| Compound | Symmetry | System | Method | Remark | Result | experiment |
|---|---|---|---|---|---|---|
| FeTi$_{2}$Si$_{2}$ | C2/m | -3% biaxial strain in the (001) plane | r2SCAN | doubtful: two programs disagree under PBEsol | Im(ñ) at 589 nm 3.181 | - |
| CaAg2Al | P63/mmc | - | PET-OMAD-S (machine-learned potential) | - | Hill shear modulus 26.43 GPa; polycrystalline Young's modulus (Hill) 68.68 GPa; second-order elastic constant C$_{11}$ 112.0 GPa; second-order elastic constant C$_{12}$ 55.30 GPa; second-order elastic constant C$_{13}$ 38.31 GPa; second-order elastic constant C$_{33}$ 60.26 GPa | - |
| CoPd3In2 | Cm | on the lattice of CoCu3In2 | r2SCAN | - | magnetic moment 0.27 μB per atom | - |
| La2NiGaO6 | C2/m | spins alternating (010) planes | HSE06 | doubtful: it includes the strain energy of another functional's geometry | total energy relative to the FM-initialised calculation -10.66 meV per Ni atom | - |
| RuPt$_{2}$NiAl$_{4}$ | Cmmm | -2% biaxial strain in the (010) plane | PET-OMat-S (machine-learned potential) | - | strain energy 5.554 meV atom⁻¹; mean in-plane stress (negative in compression) -3.386 GPa | - |
| Ta$_{2}$Ru | C2/m | - | r2SCAN+SOC | - | calculated bandgap energy 0.00 eV | - |
| Pd | Im-3m | - | HSE06 | - | DOS within ~0.2 eV of E$_{F}$ 0.904 states/eV per atom; mean carrier speed at the Fermi energy 7.010 10⁵ m/s | - |
| Mg$_{5}$Zr$_{3}$ | I4/mmm | - | r2SCAN | - | formation enthalpy 0.09 eV atom⁻¹ | - |
| Cr6PdGa | Pm-3 | - | PET-OMat-S (machine-learned potential) | - | longitudinal wave speed c$_{L}$ in a polycrystal 6.296 km s⁻¹; aggregate shear-wave velocity V$_{S}$ 3.163 km s⁻¹; θ$_{D}$ from the mean sound velocity 457.0 K | - |
| Ti4S5Se2Te | P3m1 | - | PBEsol+DMFT | - | largest long-lived d-shell local moment in the paramagnetic state 0.142 Bohr magnetons; maximum instantaneous local moment of a d shell 1.537 Bohr magnetons; m*/m$_{band}$ 1.124 | - |
| Fe$_{3}$Au$_{2}$ | P4/mmm | - | LDA | - | magnetic moment 1.62 μB per atom | - |
| MnGe$_{2}$O$_{5}$ | P-1 | - | TPSSh | not the ground state | maximum site-projected spin moment 4.578 Bohr magnetons | - |
| Co$_{2}$VSi$_{2}$ | I4/mmm | on the lattice of Co2ZrSi2 | r2SCAN | - | mean nearest-neighbor separation 2.354 angstrom; average distance from the V site to its 16 nearest neighbors 2.961 angstrom | - |
| AgCdAlTe$_{3}$ | Cm | - | PET-MAD-S 1.6 (machine-learned potential) | - | formation enthalpy -0.48 eV atom⁻¹ | - |
| CsB$_{3}$S$_{5}$ | P1 | - | r2SCAN-L | - | calculated minimum direct band gap 2.736 eV | - |
| MnFe4 | C2/m | +2.4% biaxial strain in the (001) plane | PBEsol | - | volume per atom 11.3 Å³/atom | - |
| MoWIr6Ge8 | R3 | external pressure of 4 GPa | r2SCAN | - | volume per atom 15.1 Å³/atom | - |
| LaCsSeTe | R3m | - | PET-OMat-S (machine-learned potential) | without LO-TO splitting | highest phonon wavenumber at q = 0 (without LO–TO splitting) 145 1/cm | - |
| H$_{4}$CuO$_{2}$Cl$_{2}$ | Pmna | at 7.5 GPa | r2SCAN+rVV10 | - | magnetic moment 0.11 μB per atom | - |
| C$_{10}$H$_{10}$FeN$_{4}$O$_{10}$ | P-1 | at 1.5 GPa | PBEsol+DMFT | - | largest long-lived d-shell local moment in the paramagnetic state 3.856 Bohr magnetons; maximum instantaneous local moment of a d shell 3.878 Bohr magnetons | - |
| high-temperature CuCN | - | on the lattice of AgCN | rev-vdW-DF2 | - | hole conductivity effective mass (directional harmonic mean) 3.022 m0; Hill shear modulus 10.39 GPa; polycrystalline Young's modulus (Hill) 22.50 GPa; second-order elastic constant C$_{11}$ 5.32 GPa; second-order elastic constant C$_{12}$ 1.41 GPa | - |
| Zr$_{2}$Pt$_{2}$Se$_{7}$Te | P3m1 | - | LDA | - | DOS within ~0.4 eV of E$_{F}$ 0.248 states/eV per atom | - |
| C6Cl6 | P21/c | +1% biaxial strain in the (100) plane | rVV10 | doubtful | hole conductivity effective mass (directional harmonic mean) 2.937 m0 | - |
| B1 InP | - | -1% biaxial strain in the (001) plane | r2SCAN | - | DOS within ~0.2 eV of E$_{F}$ 0.497 states/eV per atom; mean carrier speed at the Fermi energy 7.001 10⁵ m/s; strain energy 2.491 meV atom⁻¹; mean in-plane stress (negative in compression) -1.956 GPa | - |
| GaSb | - | - | PBEsol | - | bulk elastic modulus 53 GPa | bulk modulus 56.4 GPa |
| MgTe | P6$_{3}$/mmc | at 4 GPa | HSE12 | - | calculated minimum direct band gap 1.581 eV; median of the optical transition energies 5.981 eV | MgTe (F-43m) at ambient pressure: band gap 3.67 eV (2 K) |
| Ba$_{2}$Ag$_{2}$HfS$_{5}$ | C2/m | - | DD-RSH-CAM+SOC | - | calculated minimum direct band gap 1.980 eV | - |
| S$_{2}$As$_{2}$O$_{9}$ | P2$_{1}$/c | at 1.5 GPa | r2SCAN+D3(BJ) | - | hole conductivity effective mass (directional harmonic mean) 2.172 m0 | - |
| Zr$_{4}$MoIr$_{3}$ | I4/mmm | - | r2SCAN | - | a 4.696 angstrom; c 12.96 angstrom; crystal density 12.06 g/cm^3; mean nearest-neighbor separation 2.851 angstrom | - |
| ZrSnSSe$_{3}$ | - | free-standing 2D crystal | HSE06 | - | EA 5.91 eV | - |
| Cu$_{4}$ZrSnS$_{6}$ | Cm | - | revM11 | - | calculated minimum direct band gap 5.836 eV | - |
| CdZn$_{4}$S$_{2}$Se$_{3}$ | R3m | -2.4% biaxial strain in the (0001) plane | r2SCAN | - | electron band mass 0.15 m0 | - |